According to PBEsol, boron incorporated on the zinc sublattice (site 3 of 3) in CoZn$_{3}$O$_{4}$ (Pm) (1 of 12 replaced) has a total spin magnetic moment of the cell of 0.000 μB and a highest spin magnetic moment among all atomic sites of 2.141 μB.
At the PET-OMat-S (machine-learned potential) level, Hf$_{3}$Zn$_{2}$CoGa$_{3}$ (P$\bar{6}$) shows a Debye temperature from elastic constants of 239.0 K.
At the PBEsol level, the (001) surface of CoPt (P2/m) (12.9 Å film) shows a mean nearest-neighbour distance of 2.538 Å, a slab thickness between the outermost nuclei of 10.85 Å and a closest atom–atom distance of 2.508 Å.
At the r²SCAN+D3(BJ) level, the (110) surface of zinc-blende BP (F-43m) (20.8 Å film) (remark: doubtful: it includes the strain energy of another functional's geometry) shows a surface energy σ of 2.38 J/m2.
At the PBE level, Hf$_{2}$Zr$_{3}$TiC$_{2}$N$_{4}$ (Amm2) shows an average nearest-neighbor distance around Ti (CN = 6) of 2.268 Å.
According to HSE06@PBE, a two-dimensional (2D) nanosheet of Sn$_{2}$GeSe$_{6}$ (P$\bar{3}$1m) (N = 2 layers) has an ionization potential (IP) of 6.23 eV.
At the PBEsol level, ZnGaAl(0001) (R$\bar{3}$m) (6.9 Å thin film) shows a mean nearest-neighbour distance of 2.541 Å, a slab thickness between the outermost nuclei of 4.781 Å and a closest atom–atom distance of 2.500 Å.
At the HSE06@PBE level, WSSe (Cm) shows a calculated electronic band gap of 1.33 eV. As measured, WSSe (P3m1) has an optical gap of 1.9 eV (film, 1 layer, 0 K, photoluminescence).